triclinic SrMo2O5(SeO3)2 (P-1) was studied in r²SCAN+rVV10, where its Δa/a (%) per 1% ΔV/V equals 0.51, its axial strain εb (%) at a volume strain of 1% equals 0.06 and its % change in c per 1% change in cell volume equals 0.18.
Within r2SCAN, orthorhombic ordered Mg0.25Zn0.75O (Pmn21) is found to have a second-order elastic constant C44 of 41.5 GPa, a second-order elastic constant C55 of 41.7 GPa and a second-order elastic constant C66 of 42.4 GPa.
Within r2SCAN, rhombohedral Al2(CN2)3 (R-3c) (calculated at 600 K) is found to have a cutoff frequency for 50% of the phonon heat transport of 123 cm-1 and a cutoff frequency for 90% of the phonon heat transport of 344 cm-1.
Conduction-band electrons in orthorhombic magnesium tin oxide (MgSn2O3) (Pnma) was studied in r²SCAN + SOC, where its (S²σ/τ)_max at T = 300 K subject to abs(S) ≥ 100 μV/K equals 5.8 ×10¹⁰ W/(m K² s) and its (S²σ/τ)_max at T = 600 K subject to abs(S) ≥ 100 μV/K equals 26 ×10¹⁰ W/(m K² s).
Holes in K2Li(NH2)3 (P42/m) was studied in r²SCAN + SOC (remark: The holes are so heavy that they may hop rather than move in bands, which the calculation assumes), where its Seebeck coefficient at 900 K and a carrier concentration of 1e+18 cm⁻³ equals 850 μV K⁻¹, its Seebeck coefficient at 900 K and a carrier concentration of 1e+19 cm⁻³ equals 651 μV K⁻¹, its Seebeck coefficient at 900 K and a carrier concentration of 1e+20 cm⁻³ equals 453 μV K⁻¹ and its Seebeck coefficient at 900 K and a carrier concentration of 1e+21 cm⁻³ equals 254 μV K⁻¹.
Within HSE06 + SOC, conduction-band electrons in orthorhombic RbSrPO4 (Pnma) is found to have a Seebeck coefficient at 300 K and a carrier concentration of 1e+18 cm⁻³ of -388 μV K⁻¹, a Seebeck coefficient at 300 K and a carrier concentration of 1e+19 cm⁻³ of -198 μV K⁻¹ and a Seebeck coefficient at 300 K and a carrier concentration of 1e+20 cm⁻³ of -61 μV K⁻¹.
Holes in Ag3VSe2S2 (Cmm2) was studied in HSE06 + SOC, where its (S²σ/τ)_max at T = 300 K subject to abs(S) ≥ 100 μV/K equals 13 ×10¹⁰ W/(m K² s).
Conduction-band electrons in wurtzite-kesterite Ag2ZnSiS4 was studied in HSE06 + SOC, where its Seebeck coefficient at 900 K and a carrier concentration of 1e+18 cm⁻³ equals -451 μV K⁻¹, its Seebeck coefficient at 900 K and a carrier concentration of 1e+19 cm⁻³ equals -258 μV K⁻¹ and its Seebeck coefficient at 900 K and a carrier concentration of 1e+20 cm⁻³ equals -97 μV K⁻¹.
monoclinic zinc nickel aluminum oxide (ZnNiAlO4) (C2/c) was studied in r²SCAN+U, where its highest phonon frequency ω_max equals 730 cm-1, its highest long-wavelength LO phonon frequency ωLO equals 727 cm-1, its DOS-weighted average phonon frequency ωav equals 417 cm-1, its Debye temperature from the mean lattice vibrational frequency equals 800 K, its widest phononic band gap equals 0 cm-1 and its ZPE equals 77.6 meV atom⁻¹.
Within r2SCAN, trigonal intermetallic Li3CeBi2 (P-3m1) (calculated at 600 K) is found to have a phonon thermal conductivity along the a axis of 1.9 W/m·K, a κ_lat (b axis) of 1.9 W/m·K and a lattice thermal conductivity κl in the c direction of 1.6 W/m·K.
pyrite PtP2 was studied in r2SCAN, where its rms atomic displacement of platinum per Cartesian direction at 298 K equals 0.047 Å and its rms atomic displacement of phosphorus per Cartesian direction at 298 K equals 0.055 Å.
orthorhombic potassium tin oxide (K2SnO2) (P212121) was studied in r2SCAN, where its cV(298 K) equals 0.483 J/(g K).
Within r²SCAN+rVV10, BiScSe3 (P21/m) (at 600 K) is found to have a median phonon MFP for thermal transport of 16 nm, a thermal-conductivity-weighted median phonon group velocity of 1.7 km/s and a median phonon lifetime (heat-carrying modes) of 9.5 ps.
monoclinic hafnium vanadium oxide (HfV2O6) (Cm) was studied in r²SCAN+U, where its Ps equals 20.3 μC cm⁻² and its switching energy barrier ΔE (upper limit) equals 1.7 meV atom⁻¹.
Conduction-band electrons in monoclinic Zn2GeSiN4 (P21) was studied in HSE06 + SOC, where its Seebeck coefficient at 900 K and a carrier concentration of 1e+18 cm⁻³ equals -476 μV K⁻¹, its Seebeck coefficient at 900 K and a carrier concentration of 1e+19 cm⁻³ equals -281 μV K⁻¹ and its Seebeck coefficient at 900 K and a carrier concentration of 1e+20 cm⁻³ equals -113 μV K⁻¹.
BaCu3O4 (Cmmm) was studied in r2SCAN, where its average linear thermal expansivity at T = 300 K equals 11.8 ×10⁻⁶ K⁻¹, its mean linear CTE at 300 K (full QHA) equals 12.4 ×10⁻⁶ K⁻¹, its mean Gruneisen coefficient γ(300 K) equals 0.96, its thermal pressure coefficient γV at 300 K equals 2.2 MPa/K, its zero-point volume expansion equals 0.67 % of volume and its equilibrium volume at 300 K equals 15.15 Å3/atom. In experiments on it, the volume is 14.97 Å³/atom (diffraction).